Simulation summary

| compound | symmetry | case | theory | remark | result | measured |
|---|---|---|---|---|---|---|
| LaAlO3 | I4/mcm | (100) surface, 5.4 Å film | PW91 | doubtful: it includes the strain energy of another functional's geometry | surface energy 1.26 J/m2 | - |
| monoclinic HfTaTe4 (hafnium tantalum telluride) | No. 10 | - | PBE+rVV10L | doubtful: it includes the strain energy of another functional's geometry | formation energy -0.53 eV/atom | - |
| 3C-SiC | - | neutral interstitial Li (Li_i), 54-atom simulation cell, Si-rich chemical potentials | PBE+D3(BJ) | doubtful: it includes the strain energy of another functional's geometry | formation energy 1.68 eV | - |
| monoclinic Ge1 Si3 Ti2 | No. 5 | - | PBE | - | formation energy -0.50 eV/atom | - |
| monoclinic GaAlO3 (gallium aluminum oxide) | No. 8 | - | MACE-MPA-0 (machine-learned potential) | - | volume 10.3 Å³/atom | - |
| trigonal As3 Cl3 Mn2 P2 | No. 157 | atomically thin sheet, 1L | rev-vdW-DF2 | doubtful | work function 5.99 eV | - |
| lautite (CuAsS) | - | (010) face, d_slab = 7.7 Å | r2SCAN | - | density of states within about 0.2 eV of the Fermi level 0.297 states/eV per atom | - |
| NaLiTa2O4 | P-3m1 | neutral Na-on-Ta antisite, under -0.8% of biaxial strain in the (0001) plane, 32-atom cell | PBE | - | mean outward shift of the defect site's first shell of neighbours 0.054 Å; largest shift of a host atom 0.088 Å | - |
| wurtzite AlN | - | (10-10) face, d_slab = 5.4 Å | PBE+D3(BJ) | - | ionization energy 5.65 eV | AlN (P63mc): ionisation energy 9.5 eV (air-exposed epitaxial film, unchanged after sputter and anneal, synchrotron ARUPS) |
| Fe2SSe | P4mm | sheet, 1 layer | rev-vdW-DF2 | doubtful | work function 4.96 eV | - |
| GeSb2Te4 | R3m | sheet, 2 layers | r2SCAN | doubtful: so small a gap may close between the k-points | calculated band gap 0.05 eV | - |
| trigonal Pb2Bi2Te5 (lead bismuth telluride) | No. 164 | neutral native Pb interstitial (Pb_i), 36-atom supercell, elemental reference states | rVV10 | - | formation energy 0.43 eV | - |
| hexagonal Ti2InC (titanium indium carbide) | No. 194 | - | r2SCAN | - | density of states within about 0.4 eV of the Fermi level 0.341 states/eV per atom | - |
| Bi4SeS5 | Pm | sheet, 1 layer | r2SCAN+D4 | - | formation energy -0.44 eV/atom | - |
| Ag2O | - | (111) film, about 11 Å thick | PBEsol | - | lattice constant a 6.652 Å; mean distance to the nearest neighbour 2.045 Å; height between the outermost atoms 9.570 Å | - |
| orthorhombic Hf3TiC4 (hafnium titanium carbide) | No. 65 | neutral vacancy on the Hf sublattice (V_Hf) (site 1 of 2), supercell size: 32 atoms | PBE | - | density of states within about 0.4 eV of the Fermi level 0.276 states/eV per atom | - |
| monoclinic MnBr2 (manganese bromide) | No. 12 | - | r2SCANh | - | calculated widest gap near the Fermi level 4.091 eV; calculated gap between filled and empty levels 4.091 eV; largest spin moment on one atom 4.547 μB | MnBr2 (P-3m1): band gap 5.1 eV (film, 2 layers, 1.7 K, scanning tunnelling spectroscopy); MnBr2 (trigonal, P-3m1): ordered moment 5 μB (for Mn, 1.35 K) |
| cubic Li-Sc-Pt compound LiSc2Pt | No. 225 | - | PBEsol | - | volume 17.4 Å³/atom | - |
| Si3Ge5 | Pmm2 | neutral Ge vacancy (site 3 of 4), under +0.75% of biaxial strain in the (100) plane ({110} on the underlying cubic axes), 32-atom cell | LDA | - | calculated gap between filled and empty levels 0.000 eV | - |
| hexagonal Ga2 S1 Se1 | No. 187 | Cd replacing Ga (Cd_Ga) (next to 1 Ga and 3 Se), site fraction 1/16 | LDA | doubtful | net spin moment of the cell 0.013 μB; largest spin moment on one atom 0.001 μB | - |
| rhombohedral ScAlO3 (scandium aluminum oxide) | No. 161 | (11-20) face, d_slab = 10.1 Å | PBE | doubtful: it includes the strain energy of another functional's geometry | surface energy 1.52 J/m2 | - |
| rhombohedral CoCuSi4 (cobalt copper silicide) | No. 166 | - | MACE-MPA-0 (machine-learned potential) | - | bulk modulus 136 GPa | - |
| Ga2 In2 S1 Se1 Te2 | - | atomically thin sheet | PET-OMAD-S (machine-learned potential) | - | mean in-plane Young's modulus of the sheet 50.47 N/m; energy of mixing from In4Te2SeS and Ga4Te2SeS as such sheets 6.322 meV/atom | - |
| hexagonal NbMoB4 (niobium molybdenum boride) | No. 191 | - | SevenNet-l3i5 (machine-learned potential) | - | shear modulus (Hill average) 89.93 GPa; Young's modulus (Hill average) 244.7 GPa; elastic constant C11 454.6 GPa; elastic constant C12 239.5 GPa; elastic constant C13 209.8 GPa; elastic constant C33 409.8 GPa | - |
| hexagonal S1 Se1 Zn2 | No. 186 | Cl replacing S (Cl_S), site fraction 1/8 | PBE | - | calculated widest gap near the Fermi level 1.192 eV; calculated gap between filled and empty levels 0.000 eV | - |
| tetragonal Mg-Ag compound Mg2Ag | No. 139 | (001) face, d_slab = 15.1 Å | WC | - | calculated band gap 0.00 eV | - |
| CuPt-ordered Ga2AsSb | No. 160 | (11-20) face, d_slab = 10.4 Å | MACE-MPA-0 (machine-learned potential) | - | surface energy 0.45 J/m2 | - |
| trigonal Na2PdC2 (sodium palladium carbide) | No. 164 | (11-20) face, d_slab = 8.9 Å | LDA | - | ionization energy 4.03 eV | - |
| cubic Y-In-Cu compound Y4In3Cu | No. 229 | - | PBEsol | - | transverse speed of sound in a polycrystal 2.212 km/s; elastic Debye temperature 253.3 K | - |
| monoclinic W2Pt4NiSi5 (tungsten platinum nickel silicide) | No. 6 | - | AM05 | - | density of states within about 0.4 eV of the Fermi level 0.441 states/eV per atom | - |
| Li3AgF4 | Im-3m | - | PBE | - | calculated band gap 1.83 eV | - |
| zinc-blende GaSb | F-43m | - | LDA | doubtful: it includes the strain energy of another functional's geometry | formation energy -0.09 eV/atom | formation enthalpy -0.227 eV/atom (298 K) |